DFT results

tetragonal TiW2 in I4/mmm was studied in r²SCAN, where its density equals 14.44 g/cm³, its cohesive energy equals 6.90 eV/atom and its states at Fermi level equals 0.97 per eV per atom.
Within r²SCAN, Fe3Ge in Fm-3m is found to have a largest atomic moment of 2.71 μB, a magnetisation of 1.76 T, a size of the spin polarisation at Fermi level of 47 % and a lead of parallel spins over the best other order of 96 meV per magnetic atom. In the lab, it shows a saturation moment per atom of 1.323 μB (saturation magnetisation). In the lab, Fe3Ge (Pm-3m) shows an ordered moment of 2.2 μB (for Fe, by magnetisation measurements).
Within r²SCAN, Cs3AuTe2 in R-3c is found to have a formation energy of -1.06 eV per atom.
Within r²SCAN, ZrMo2C in I4/mmm is found to have a calculated band gap of 0.00 eV.
Within r²SCAN, triclinic sodium tetratellurite (Na2Te4O9) in P-1 is found to have a formation energy of -1.33 eV per atom.
Within HSE, orthorhombic chromium trioxide (CrO3) in Cmcm is found to have a calculated band gap of 2.42 eV. Experiment gives CrO3 (Ama2) an optical gap of 2.0 eV (crystalline).
K4O(O2) in C2/m was studied in r2SCAN+rVV10, where its density equals 2.46 g/cm³, its energy above competing phases equals 9 meV/atom and its cohesive energy equals 2.96 eV/atom.
Within r²SCAN, tetragonal LaThB4C4 in P4/m is found to have a formation energy of -0.49 eV per atom.
Within r2SCAN, of the electrons alone, at long wavelengths, rhombohedral CaMgTi2O6 in R3 is found to have a refractive index of 2.207 and a birefringence of 0.113.
Within HSE, BiGaO3 in Cmcm (remark: without LO-TO splitting) is found to have a highest zone-center phonon frequency of 692 cm⁻¹.
Within LDA, tetragonal YIrC in P4/mmm is found to have a net magnetic moment of 0.00 μB per atom.
Within r2SCAN+rVV10, TlSn2F7 in P312 is found to have a formation energy of -2.29 eV per atom.
Within r²SCAN, LiMg2Ru in Fm-3m is found to have a volume of 15.9 Å³ per atom.
Within r2SCAN+rVV10, NaZnAs in Pnma is found to have a density of 4.77 g/cm³, an energy above competing phases of -102 meV/atom and a cohesive energy of 2.49 eV/atom.
Within r²SCAN, monoclinic BeGa2O4 in P21/m (remark: without LO-TO splitting) is found to have a highest zone-center phonon frequency of 861 cm⁻¹.
orthorhombic TiVB4 in Immm was studied in r²SCAN, where its highest vibration at Γ, without the longitudinal shift equals 915 cm⁻¹, its lowest optical vibration equals 294 cm⁻¹ and its root-mean-square frequency of the vibrations equals 581 cm⁻¹.
rock-salt indium monotelluride was studied in linear response in PBEsol, where its electron-phonon coupling λ equals 0.63. In the lab, InTe (Fm-3m) shows an electron–phonon coupling constant of 0.78 (polycrystal, by McMillan's formula, McMillan equation from Tc and calorimetric Debye temperature).
Within r2SCAN+rVV10, SnGeTe2 in P21/m is found to have a volume of 30.4 Å³ per atom.
monoclinic ZrSn2S6 in C2/m was studied in r2SCAN+rVV10, where its formation energy equals -0.90 eV per atom.
hexagonal LuRh3B2 in P6/mmm was studied in r2SCAN with the coupling to phonons, where its Sommerfeld coefficient γ in r2SCAN equals 9.70 mJ/(mol K²).
Within r2SCAN+rVV10, monoclinic Be2GeF6 in C2 is found to have a formation energy of -3.04 eV per atom.
hexagonal BaHSeI in P63mc was studied in r2SCAN+rVV10, where its net magnetic moment equals 0.00 μB per atom.
Within r2SCAN+rVV10, orthorhombic AgZrTe5 in Cmcm is found to have a ratio of the highest to the middle plasma frequency of 1.8.
Within r²SCAN, cubic MgCu4In in F-43m is found to have a resistivity at 300 K of 9.0 μΩ cm.